First-principles data

tetragonal RuRhAl2 (P4/mmm) was studied in GGA-PBE, where its volume equals 13.5 Å³/atom.
Within LDA, rock-salt SnS (Fm-3m) is found to have a volume of 23.1 Å³/atom. When SnS (Fm-3m) is measured, the volume is 24.39 Å³/atom (diffraction).
TiWTa2 (C2/m) (C2/m order with 67% unlike pairs) was studied in PET-OMAD-S (machine-learned potential), where its volume equals 16.7 Å³/atom.
orthorhombic Er2MnGe3 (Fddd) was studied in GGA-PBE, where its volume equals 20.0 Å³/atom.